Calculated properties

Formula	Symmetry	System	observed	Theory	Remark	Result
Ag1 Au7	Pmmm	under uniaxial strain of +1.5% in the [001] direction	-	GGA-PBE	-	density of states at the Fermi level 0.293 states/eV per atom
cubic boron nitride	-	-	BN (hexagonal (h-BN), P63/mmc): smallest direct gap 6.45 eV (film, doped, 300 K, photocurrent excitation spectroscopy)	DFT-LDA	-	calculated smallest direct gap 8.821 eV
Fe2TeO6	P42/mnm	spins ferromagnetic	Fe2TeO6 (P42/mnm): volume 10.71 Å³/atom (diffraction)	GGA-PBEsol	-	volume 9.8 Å³ per atom
Ag2 O2 Pd1	Immm	at 8 GPa	-	PET-OMat-S (machine-learned potential)	without LO-TO splitting	highest zone-center phonon 479 cm⁻¹